{"formula": "Bi2S3", "sg": "P-3m1", "xc": "r2SCANh", "formation enthalpy [eV atom⁻¹]": -0.38, "lab value": "Bi2S3 (Pnma): formation enthalpy -143.1 kJ/mol (298 K, tabulated standard enthalpy of formation)"}
{"formula": "O11Pa2W2", "sg": "Cmm2", "xc": "r2SCAN", "magnetic moment per atom [μB per atom]": 0.00}
{"formula": "Zr2Fe3Ni9P7", "sg": "P-6", "xc": "PBEsol", "magnetic moment per atom [μB per atom]": 0.00}
{"formula": "K2PdS2", "sg": "Immm", "xc": "HSEsol", "magnetic moment per atom [μB per atom]": 0.00}
{"formula": "As2CeCu", "sg": "P4/nmm", "xc": "PBE", "density [g/cm³]": 7.43, "energy above the convex hull of competing phases [meV atom⁻¹]": -40, "cohesive energy per atom [eV atom⁻¹]": 4.29, "total DOS at the Fermi energy [per eV per atom]": 1.31}
{"formula": "CaN2Zn2", "sg": "P-3m1", "xc": "an optimally tuned hybrid with spin-orbit coupling", "theoretical electronic band gap [eV]": 1.82, "lab value": "band gap 1.8 eV (trigonal P-3m1, powder, 300 K, diffuse reflectance)"}
{"formula": "Ni2ZrTe2", "sg": "I-42d", "xc": "PBE", "magnetic moment per atom [μB per atom]": 0.00}
{"formula": "ClCsMn2O7V2", "sg": "Pma2", "xc": "r2SCAN+U", "magnetic moment per atom [μB per atom]": 0.00}
{"formula": "Ba2SrV2O8", "sg": "R3m", "xc": "the RPA on formation and cohesion (on PBEsol's orbitals)", "atomisation energy per atom within the random phase approximation (RPA) [eV atom⁻¹]": 5.64, "RPA formation energy [eV atom⁻¹]": -3.00}
{"formula": "Ba2O6ReTi", "sg": "P63/mmc", "xc": "r2SCAN", "formation enthalpy [eV atom⁻¹]": -2.86}
{"formula": "ThCl4", "sg": "I41/amd", "xc": "PBE", "magnetic moment per atom [μB per atom]": 0.00}
{"formula": "Ca4Ge3Li", "sg": "I4/mcm", "xc": "r2SCAN", "volume per atom [A^3/atom]": 26.0}